Computed values

LaB6 [Pm-3m] was studied in optB86b-vdW, where its lattice constant a equals 4.149 Å. In experiments on it, a = 4.156 Å (cubic hexaboride).
Within HSEsol, AgIO3 [Pca21] is found to have a volume of 15.1 Å³ per atom. In experiments on it, the volume is 15.94 Å³/atom (diffraction).
NiCr2O4 [Fd-3m] was studied in LDA, where its calculated band gap equals 0.00 eV. Experiment gives NiCr2O4 (Fd-3m) an optical gap of 1.8 eV (spinel, ceramic, 298 K, direct-transition plot, UV-Vis absorption).
BeAl6O10 [P21/c] was studied in HSEsol, where its volume equals 8.5 Å³ per atom.
Within GGA-PBE, BaZnOS [Cmcm] is found to have a volume of 19.9 Å³ per atom. When BaZnOS (Cmcm) is measured, the volume is 19.47 Å³/atom (240 K, diffraction).
Within revPBE, La10OSe14 [I41/acd] is found to have a volume of 27.8 Å³ per atom. In experiments on it, the volume is 26.70 Å³/atom (293 K, diffraction).
B1 YbTe (on the r2SCAN+rVV10 structure) was studied in TASK, where its calculated band gap equals 0.00 eV. Experiment gives it a band gap of 1.7 eV (lower end of a quoted experimental range).
Hf2SnC MAX phase was studied in vdW-DF2, where its isotropic shear modulus equals 72.2 GPa, its isotropic Young's modulus equals 180 GPa, its isotropic Poisson's ratio equals 0.248, its elastic constant C11 equals 210 GPa, its elastic constant C12 equals 67.7 GPa and its elastic constant C13 equals 74.5 GPa. In experiments on it, the Young's modulus is 237 GPa.
SrGeO3 [Pm-3m] was studied in LDA, where its electronic permittivity equals 4.68.
α-Fe2O3 was studied in r²SCAN, where its isotropic shear modulus equals 88.9 GPa, its isotropic Young's modulus equals 234 GPa, its isotropic Poisson's ratio equals 0.315, its elastic constant C11 equals 352 GPa, its elastic constant C12 equals 164 GPa and its elastic constant C33 equals 313 GPa. When it is measured, the shear modulus is 92.8 GPa (hematite, 298 K), the Young's modulus is 275 GPa (hematite), the Poisson's ratio is 0.27 (hematite, approximate), the C11 is 355.9 GPa (single crystal, 298 K, ultrasonic) and the C33 is 299.2 GPa (single crystal, 298 K, ultrasonic).
cubic spinel CdCr2O4 was studied in PBE+U, where its calculated least direct gap equals 2.34 eV.
Within revPBE, AsI3 [R-3] (remark: it relaxed far from the starting structure) is found to have a formation energy of -0.22 eV per atom. Experimentally, AsI3 (R-3) has a formation enthalpy of -58.2 kJ/mol (D0_5, trigonal, 298 K).
tetragonal TlInSe2 [I4/mcm] was studied in r²SCAN+rVV10, corrected for spin-orbit coupling, where its calculated least direct gap equals 0.70 eV. Experiment gives TlInSe2 (I4/mcm) a smallest direct gap of 1.36 eV (TlSe type, single crystal, forbidden direct transition fit, optical absorption).
calcium ferrite-type SrIn2O4 (on the r2SCAN structure) was studied in LC-ωPBE, where its calculated band gap equals 8.80 eV. As measured, it has a band gap of 3.6 eV (tunnel structure).
X2 phase Y2SiO5 was studied in B3LYP, where its static dielectric constant equals 10.9. As measured, Y2SiO5 (C2/c) has a static permittivity of 10.96 (middle principal value, infrared generalized ellipsometry).
Within BEEF-vdW, rock salt KCl is found to have an isotropic shear modulus of 9.63 GPa, an isotropic Young's modulus of 24.3 GPa, an isotropic Poisson's ratio of 0.262, an elastic constant C11 of 38.9 GPa, an elastic constant C12 of 6.1 GPa and an elastic constant C13 of 6.1 GPa. Experiment gives it a shear modulus of 10 GPa (cubic, 293 K, polycrystal average from single-crystal data), a Young's modulus of 24 GPa (298 K, forged single crystal), a Poisson's ratio of 0.27 (cubic, polycrystal, 293 K), a C11 of 40.9 GPa (single crystal, 298 K, adiabatic) and a C12 of 6.9 GPa (sylvite, single crystal, 298 K).
cubic Cs2SnBr6 was studied in GGA-PBEsol, where its volume equals 35.1 Å³ per atom.
Within G0W0@r²SCAN, plus r²SCAN's shift by spin-orbit coupling, SbTeI [C2/m] (on the r2SCAN+rVV10 structure) is found to have a calculated band gap of 1.28 eV. In the lab, SbTeI (phase not stated) shows an optical gap of 1.28 eV (in the basal plane, light polarised E perpendicular to c).
L12 Mn3Ir [Pm-3m] was studied in vdW-DF-cx, where its formation energy equals -0.20 eV per atom.
Within r²SCAN, skutterudite CoAs3 is found to have a formation energy of -0.28 eV per atom.
LaRu4P12 [Im-3] was studied in revTPSS, where its isotropic shear modulus equals 103 GPa, its isotropic Young's modulus equals 257 GPa, its isotropic Poisson's ratio equals 0.253, its elastic constant C11 equals 308 GPa, its elastic constant C12 equals 105 GPa and its elastic constant C13 equals 105 GPa.
Within vdW-DF3-opt2, rutile IrO2 is found to have a lattice constant a of 4.496 Å and a lattice constant c of 3.175 Å. When it is measured, a = 4.505, c = 3.159 Å (rutile).
Within LAK, gray As (remark: it relaxed far from the starting structure) is found to have an elastic constant C33 of 11.6 GPa, an elastic constant C44 of 1.5 GPa and an elastic constant C66 of 41.9 GPa. As measured, it has a C33 of 59.11 GPa (295 K, quoted from Pace et al.), a C44 of 22.6 GPa (α-As) and a C66 of 50 GPa (single crystal, ultrasonic pulse echo).
Within MS2, MgAl2O4 spinel [Fd-3m] (remark: without LO-TO splitting) is found to have a highest zone-center phonon of 766 cm⁻¹. In the lab, MgAl2O4 (Fd-3m) shows a highest zone-centre phonon of 768 cm⁻¹ (cubic spinel, single crystal, confocal Raman).